Computed values

PBEsol run on CdMgO3Zn in Cm, external pressure of 8 GPa finished: volume = 12.4 Å³ per atom
revPBE run on AgAuSb4Y2 in P-4m2 finished: volume = 25.3 Å³ per atom
MACE-MPA-0 (machine-learned potential) run on HfO9Pb3Ti2 in Cmmm finished: volume = 13.2 Å³ per atom
PBE run on cubic perovskite O3PbZr finished: volume = 14.6 Å³ per atom [experiment: O3PbZr (Pbam): volume 14.27 Å³/atom (100 K, diffraction)]
LDA run on GaGeSbTe4 in I-4m2 finished: volume = 27.9 Å³ per atom
PBE run on AgCoFePb in F-43m finished: volume = 16.7 Å³ per atom
EAM (force field) run on purple plague (AuAl2) in Fm-3m, at 3 GPa finished: volume = 19.0 Å³ per atom [experiment: AuAl2 (Fm-3m) at ambient pressure: volume 18.00 Å³/atom (diffraction)]
PBEsol run on Ba2HfTiO6 in Fm-3m (remark: doubtful: the cells may differ in a second way, such as a distortion that only some of them made, so their differences needn't come from the stated change) finished: volume = 13.5 Å³ per atom
PW91 run on Pb2SnSe3 in P-3m1 finished: volume = 29.2 Å³ per atom
PBEsol run on CdTi2 in I4/mmm, external pressure of 1.5 GPa finished: volume = 17.3 Å³ per atom [experiment: CdTi2 (I4/mmm) at ambient pressure: volume 18.36 Å³/atom (diffraction)]
PBE+D3(BJ) run on HfS4Sn in P-3m1, +1.6% equibiaxial strain in (0001) finished: volume = 22.5 Å³ per atom
optB88-vdW run on GaLiO2 in P41212 finished: volume = 11.7 Å³ per atom [experiment: GaLiO2 (Pna21): volume 10.75 Å³/atom (diffraction)]
CHGNet 0.3.0 (machine-learned potential) run on ordered Sn0.5Ge0.5O2 in Cmmm, -1.5% equibiaxial strain in (010) finished: volume = 10.9 Å³ per atom
MACE-MPA-0+D3(BJ) (machine-learned potential) run on BiO6Pb2Sc in Imm2 finished: volume = 14.8 Å³ per atom
PBE run on SnSi4C3Ge2 in R3m finished: volume = 15.8 Å³ per atom
CHGNet 0.3.0 (machine-learned potential) run on W finished: volume = 16.2 Å³ per atom [experiment: volume 15.85 Å³/atom (diffraction)]